Calculated properties

OPb₂Se (space group No. 115), in the Pb₂OS lattice by rVV10 => lowest optical phonon at the zone centre (negative if imaginary) -123.2 cm⁻¹
AuGaTe₂ (space group No. 166) by SCAN => density of states within about 0.2 eV of the Fermi level 0.461 states/eV per atom, mean Fermi velocity 9.593 10⁵ m/s
t-O₂Zr, (110) in-plane biaxial strain of -0.75% by PBEsol => calculated smallest direct gap 4.081 eV [expt.: O2Zr (tetragonal, P42/nmc): smallest direct gap = 5.87 eV (film, nanostructure, 5 nm layers in Al2O3 nanolaminate, Al2O3 absorption subtracted, optical transmission and reflection)]
GeN₈Si₄Sn (space group No. 1), under uniaxial strain of +2.4% in the [100] direction by PBEsol => longest distance from Si to its first shell of neighbours 1.831 Å, mean transverse strain -0.498 %
In3AlP2As2 (space group R3m) by PET-OMat-S (machine-learned potential) => volume 26.5 Å³ per atom
CdCuO2 (space group P4/mmm) by PET-OMat-S (machine-learned potential) => bulk modulus 140 GPa
O₆Pb₂TiZr (space group No. 25) by LDA => hole mass (harmonic mean over directions) 0.533 m_e
CPbSc₃ (space group No. 221), (001) in-plane biaxial strain of -1.5% by PBE => volume 18.5 Å³ per atom
AsGa₃P₂ (space group No. 156) by PBEsol => hole mass (harmonic mean over directions) 0.164 m_e
AgCuInPd (space group No. 156) by PET-OMAD-S (machine-learned potential) => elastic constant C44 43.04 GPa, Poisson's ratio (Hill average) 0.377, longitudinal speed of sound in a polycrystal 3.937 km/s, transverse speed of sound in a polycrystal 1.751 km/s, elastic Debye temperature 232.7 K
eta-Fe₅Si₃, (0001) in-plane biaxial strain of -2% by PW91 => net magnetic moment 0.84 μB per atom [expt.: unstrained Fe5Si3 (D8_8 (Mn5Si3 type), P63/mcm): saturation moment per atom = 0.606 μB (0 K)]
NbS₃SeTa (space group No. 156), (0001) plane strained biaxially by +1.6%, remaining dimensions unchanged by PBEsol => density of states within about 0.2 eV of the Fermi level 0.851 states/eV per atom
PtS₂Se₂Zr (space group No. 12), (100) in-plane biaxial strain of -1% by PBE+D3(BJ) => volume 20.7 Å³ per atom
MgO₅Sn₂ (space group No. 63), under uniaxial strain of -1% in the [010] direction by PBEsol => lattice constant a 3.963 Å, lattice constant b 10.25 Å, lattice constant c 10.23 Å, density 5.462 g/cm³, mean distance to the nearest neighbour 2.015 Å, shortest distance from O to its first shell of neighbours 1.969 Å
B2 AlSc (space group No. 221), (001) in-plane biaxial strain of -1.2% by PBEsol (remark: doubtful: differences from other cells or methods may come from unequal k-meshes, smearings or other settings; without LO-TO splitting) => highest zone-center phonon frequency 294 cm⁻¹
WMoGe2Si2 (space group Amm2), +2% biaxial strain in the (001) plane by r2SCAN (remark: doubtful) => density of states within about 0.2 eV of the Fermi level 0.092 states/eV per atom
FeMn₂Ni (space group No. 123), (100) in-plane biaxial strain of +0.5% by WC (remark: doubtful) => calculated band gap 0.00 eV
InMo₃Te₃ (space group No. 176), under uniaxial strain of +1% in the [112̄0] direction by PBE (remark: without LO-TO splitting) => highest zone-center phonon frequency 268 cm⁻¹
D022 Al₃Ta (space group No. 139) by r2SCAN => volume 15.6 Å³ per atom [expt.: volume = 15.75 Å³/atom (293 K, diffraction)]
trigonal Se (space group No. 154), (0001) in-plane biaxial strain of -1.6% by PET-MAD-S 1.6+D3(BJ) (machine-learned potential) (remark: doubtful: it relaxed to a cell whose proportions differ from the given one's by over 8%) => lowest optical phonon at the zone centre (negative if imaginary) 98.87 cm⁻¹
MoRu (space group No. 187), (0001) in-plane biaxial strain of -0.8% by PET-MAD-S 1.6 (machine-learned potential) => lowest optical phonon at the zone centre (negative if imaginary) 114.3 cm⁻¹
PdNi9Al2 (space group P4/mmm), -1% biaxial strain in the (001) plane by EAM (force field) => energy relative to the unstrained cell 1.058 meV/atom, mean in-plane stress, positive in tension -1.460 GPa
VTeSe, sheet by PBE (remark: without LO-TO splitting) => highest zone-center phonon frequency 315 cm⁻¹
AlIn₂N₄Sc (space group No. 99) by PBE => mean electron effective mass 0.13 electron masses
Mo₅NbW (space group No. 42) by PBE => density of states within about 0.2 eV of the Fermi level 0.525 states/eV per atom
Ag (space group C2/m), -1.2% biaxial strain in the (001) plane by SCC-DFTB (tight binding) => volume 19.2 Å³ per atom [expt.: unstrained Ag (Fm-3m): volume = 17.05 Å³/atom (293 K, diffraction)]
Cu₂LiNaSe₂ (space group No. 99), under uniaxial strain of -1.5% in the [001] direction by MACE-MPA-0 (machine-learned potential) => volume 18.2 Å³ per atom
W3Ge2Si4 (space group C2/m), +1.5% shear strain between [001] and [010] by PBEsol => density of states within about 0.2 eV of the Fermi level 0.131 states/eV per atom, energy relative to the unstrained cell 1.779 meV/atom, shear stress 2.712 GPa
Na₂NbO₆Ta (space group No. 123) by PBEsol (remark: doubtful) => hole mass (harmonic mean over directions) 1.645 m_e
BSn₂Zr₆ (space group No. 189) by LAK (remark: doubtful) => density of states within about 0.2 eV of the Fermi level 0.485 states/eV per atom
C₂TaW (space group No. 123) by r2SCAN => density of states within about 0.2 eV of the Fermi level 0.382 states/eV per atom, mean Fermi velocity 8.797 10⁵ m/s
CGeSi₂ (space group No. 156) by PBEsol => volume 15.1 Å³ per atom